Calculated properties

- ScB3N4 [Cm]: GFN1-xTB (tight binding) (remark: doubtful: the gap is so narrow that the bands may be inverted) hole effective mass mh* harmonically averaged over directions 7.256 m₀
- La2SeO5 [Aem2]: rVV10 computed VBM–CBM gap 3.09 eV
- BaSrYVO6 [I-4], on the lattice of BaSrYTaO6: hybrid DFT (HSE06) average distance from each atom to its closest neighbor 2.127 Å, avg. NN distance at the V site (6 neighbors) 1.910 Å
- ScSiTe3 [R-3]: CAM-B3LYP computed lowest direct band-gap energy E_dir 4.394 eV
- ordered Ba0.5Sr0.5Bi2O6 [C2/m], (001)-plane biaxial strain: +1.6%, cell clamped out of plane: mBJ electron band mass 0.65 m₀
- TaZrTiSe6 [P3m1], under biaxial strain of -1.5% in the (0001) plane: hybrid DFT (HSE06) N(E) within ~0.2 eV of EF 0.269 states/eV per atom
- C20H10N2 [P-1], at 6 GPa: r2SCAN+D3(BJ) volume per atom 8.0 Å3/atom; vs measured: C20H10N2 (P-1) at ambient pressure: volume = 10.24 Å³/atom (100 K, diffraction)
- InCrTe4 [P2/m]: MACE-MPA-0 (machine-learned potential) maximum zone-centre phonon frequency ω_max of the modelled cell 214.5 cm⁻¹
- Mg3STe2 [P3m1]: DFT (PBEsol) bulk modulus B 41 GPa
- Pd8Ge2Bi [C2/m]: r2SCAN+SOC (remark: doubtful: it includes the strain energy of another functional's geometry) enthalpy of formation -0.37 eV/atom
- La3AsS3 [P21/m]: hybrid DFT (HSE06) computed VBM–CBM gap 0.81 eV
- TaSrB4 [P6/mmm]: hybrid DFT (HSE06) N(E) within ~0.2 eV of EF 0.222 states/eV per atom
- Ba2MnSe4 [Fmmm], -2% uniaxial strain along [100]: PET-OMat-S (machine-learned potential) (remark: not the ground state) volume per atom 28.7 Å3/atom
- WTiHf4 [Amm2]: PBEsol+SOC N(E) within ~0.2 eV of EF 1.264 states/eV per atom
- Fe2Ni5Mn [I4/mmm]: PBEsol+DMFT largest local d moment surviving at long times in the paramagnet 3.374 μ_B, largest equal-time local magnetic moment of any d shell 3.566 μ_B
- AlGa5P2Sb4 [C2]: DFT (r2SCAN) enthalpy of formation -0.31 eV/atom
- GaAl2S3 [C2/m]: HSE06+D3 computed VBM–CBM gap 2.59 eV
- Gd4BiSbN4 [P4/mmm]: DFT (r2SCAN) N(E) within ~0.2 eV of EF 0.435 states/eV per atom, spin polarization around the Fermi energy 55.46 %, shear modulus (VRH average) 18.76 GPa, E_VRH 49.30 GPa, C11 84.80 GPa, C12 43.76 GPa
- beta-tetrathiafulvalene (C6H4S4): rVV10 hole effective mass mh* harmonically averaged over directions 2.544 m₀
- Ta2O5 [I4/mmm]: DFT (r2SCAN) electron band mass 0.54 m₀
- MgNi8 [I4/mmm], with the lattice vectors of Ni8Al: MACE-MPA-0 (machine-learned potential) bulk modulus B 190 GPa
- GaAuS2 [I-42d]: DFT (r2SCAN) electron band mass 0.08 m₀
- TiSiC2 [P63mc], on the lattice of HfSiC2: DFT (PBEsol) average distance from each atom to its closest neighbor 2.003 Å, avg. NN distance at the Ti site (4 neighbors) 2.082 Å
- YCrPt6 [P4/mmm]: DFT-LDA volume per atom 15.3 Å3/atom
- Ga2Co2Lu [I4/mmm]: PBEsol+DMFT largest local d moment surviving at long times in the paramagnet 0.132 μ_B, largest equal-time local magnetic moment of any d shell 1.425 μ_B, quasiparticle mass enhancement 1.308
- Ti3CaSr2O9 [Pm]: DFT (r2SCAN) enthalpy of formation -3.44 eV/atom
- HfBa2GeO6 [P4/mmm]: SevenNet-l3i5 (machine-learned potential) lowest optical phonon frequency at Γ (imaginary shown as negative) -183.8 cm⁻¹
- oxammite (C2H10N2O5), under biaxial strain of +1.6% in the (100) plane: RS-DDH computed VBM–CBM gap 7.55 eV
- Ge3S5Te [P3m1]: rev-vdW-DF2 N(E) within ~0.2 eV of EF 0.249 states/eV per atom
- Zn3Sn3SeTe5 [P2/m]: MVS N(E) within ~0.4 eV of EF 0.214 states/eV per atom
- KRbLa2O4 [P-6m2]: DSH computed lowest direct band-gap energy E_dir 6.578 eV
- Cu5TaTi4 [P4/mmm]: DFT (r2SCAN) R(589 nm) 50.32 %, refractive index n (λ = 589 nm) 2.302, refractive index n (λ = 193 nm) 1.360, optical extinction coefficient at a wavelength of 193 nm 2.073